When MgAuP (P-62m) is calculated with r²SCAN (remark: doubtful: it includes the strain energy of another functional's geometry), the ΔH$_f$ is -0.35 eV per atom.

We ran PBE on PdCoSi$_2$ (#11) and found that its mass density is 6.888 g/cc, its nearest-neighbor distance averaged over all atoms is 2.328 Å, its lattice parameter a is 5.413 Å, its b lattice parameter is 3.292 Å, its unit-cell edge length c is 5.996 Å and its conventional-cell β is 90.94 deg.

When ordered Sn$_{0.1}$Si$_{0.4}$Ge$_{0.5}$ (#119) is calculated with SevenNet-0 (machine-learned potential) (remark: without LO-TO splitting), the maximum zone-center phonon frequency (no LO-TO splitting) is 338 1/cm.

We ran PBEsol on Mo$_2$CoS$_4$ (#12) ((001) biaxial strain, ε = +1%) and found that its volume is 14.7 Å³/atom. In experiments on unstrained Mo2CoS4 (C2/m), the volume is 15.82 Å³/atom (diffraction).

We ran LDA on ScBi$_2$SbTe$_6$ (#160) ((0001) biaxial strain, ε = +1.2%) and found that its m$_e$* is 0.28 m_0.

When Ta$_2$NbSi$_6$ (#21) ((001) biaxial strain, ε = +2%) is calculated with SevenNet-l3i5 (machine-learned potential), the volume is 15.1 Å³/atom.

We ran SCAN on Ni$_3$Pd (#225) and found that its net magnetic moment μ is 0.61 μB per atom. As measured, Ni0.75Pd0.25 (alloy, Fm-3m) has a saturation moment per atom of 0.59 μB.

When β-Si3N4 (P63/m) (+1% uniaxial strain along [11-20]) is calculated with PBE0@PBE, the calculated smallest valence-to-conduction band gap at the same k-point is 6.685 eV. In experiments on unstrained Si3N4 (Fd-3m), the band gap is 4.85 eV (powder, soft X-ray emission and absorption).